DFT results

Crystal & Symmetry & System & Method & Remark & Calculated band gap [eV] & expt. \\
\hline
spinel MgLu$_2$S$_4$ & - & initial space group I41/amd & HSE06@PBE & - & 2.94 & - \\
Ti2HgC2 & P4mm & +0.75% uniaxial strain along [110] & PBE & - & 0.00 & - \\
LaBiAl$_2$O$_6$ & R32, rhombohedral & - & HSE06@PBE & - & 3.89 & - \\
ordered Ge$_{2.5}$Si$_{0.5}$N$_4$ & I$\bar{4}$, tetragonal & - & HSE06@PBE & - & 3.38 & - \\
KBiHf$_2$O$_6$ & Pmm2, orthorhombic & under 5 GPa pressure & HSE06@PBE & - & 5.09 & - \\
ordered W$_{0.5}$Mo$_{0.5}$SSe & P3m1, trigonal & - & PBE & - & 0.73 & W0.5Mo0.5SSe (alloy, P63/mmc): optical gap 1.74 eV (nanostructure, UV-Vis absorbance) \\
MnFeTe2 & - & sheet & PW91 & - & 0.00 & - \\
willemite-II Si$_3$N$_4$ & I$\bar{4}$3d, cubic & - & HSE06@PBE & - & 5.50 & Si3N4 (amorphous): band gap 5.0 eV (298 K) \\
ordered Mg$_{0.25}$Cd$_{0.5}$Zn$_{0.25}$S & P3m1, trigonal & using the MgCd$_2$ZnSe$_4$ cell parameters & rSCAN & - & 1.76 & - \\
K$_5$RbS$_6$ & Amm2, orthorhombic & - & HSE06@PBE & - & 2.53 & - \\
rhombohedral BiFeO$_3$ & R3c, rhombohedral & -1.5% (0001) biaxial strain & SCAN & not the ground state & 0.00 & - \\
ordered W$_{0.5}$Mo$_{0.5}$O$_3$ & Amm2, orthorhombic & -2% (001) biaxial strain & HSE06@PBE & - & 3.17 & - \\
MoCl6 & Im-3m & - & HSE06 & - & 2.25 & - \\
alpha-LiFeO2-type LiInO$_2$ & - & -1.2% (001) biaxial strain & RPBE & - & 1.67 & LiInO2 (I41/amd): optical gap 4.0 eV (from a Tauc plot, at an unstated temperature, by diffuse reflectance, on a powder) \\
Ta3AlC2 & P63/mmc & +1% uniaxial strain along [0001] & LAK & - & 0.00 & - \\
rock-salt PbTe & Fm-3m & - & GW (G0W0@PBE) & - & 1.14 & band gap 0.29 eV (powder, diffuse reflectance) \\
ordered Mg$_{0.25}$Zn$_{0.75}$O & Cm, monoclinic & shear strain of +3.6% between the [010] and [100] directions & LDA & - & 1.19 & Mg0.25Zn0.75O (alloy, P63mc): band gap 3.83 eV (film, optical absorption) \\
α-Mg$_2$SiO$_4$ & - & under 1.5 GPa pressure & HSE06@PBE & - & 6.72 & Mg2SiO4 (forsterite, Pnma) at ambient pressure: band gap 7.8 eV \\
Mg₃SSeTe & P3m1, No. 156 & at 1 GPa & HSE03 & - & 2.10 & - \\
Li$_2$LaIn & Fm$\bar{3}$m, cubic & - & PBEsol & - & 0.00 & - \\
GaAl$_2$ & P$\bar{3}$m1, trigonal & -1.2% (0001) biaxial strain & PBEsol & - & 0.00 & - \\
Mg2ZnO3 & Immm & -1% biaxial strain in the (010) plane & PBE & - & 2.78 & - \\
ZrPtSe$_2$Te$_2$ & - & ultrathin sheet, biaxial strain ε$_∥$ = +3% & LDA (VWN) & - & 0.44 & - \\
KLaTe2 & R-3m & -1% uniaxial strain along [1-100] & PBE0@PBE & - & 2.78 & - \\
PtPdSi & F$\bar{4}$3m, cubic & -1.5% [001] uniaxial strain & rev-vdW-DF2 & - & 0.00 & - \\
defect chalcopyrite CdAl$_2$Se$_4$ & I$\bar{4}$, tetragonal & +2.4% (001) biaxial strain & PBE0@PBE & - & 3.59 & unstrained CdAl2Se4 (I-4): band gap 3.08 eV (13 K, optical energy gap) \\
ordered PtNiSi$_{0.5}$Ge$_{1.5}$ & Pm, monoclinic & +1% (001) biaxial strain & PBE & - & 0.00 & - \\
ordered Ba$_{0.5}$Sr$_{0.5}$HfO$_3$ & P4/mmm, tetragonal & +1% (001) biaxial strain & HSE06@PBE & - & 5.32 & - \\
rock-salt AlN & - & under 3 GPa pressure & GW (G0W0@PBEsol) & - & 6.22 & AlN (2H, P63mc) at ambient pressure: band gap 6.2 eV (300 K) \\
BaPt2S3 & P41212 & +1.6% biaxial strain in the (001) plane, other dimensions held & HSE06@PBE & - & 1.88 & - \\
Ta2O5 & Pbam & - & mBJ & - & 4.26 & Ta2O5 (phase not stated): band gap 3.9 eV \\
Cd$_4$Zn$_2$S$_3$Se$_3$ & P3m1, trigonal & +0.75% (0001) biaxial strain & PBE & - & 0.62 & - \\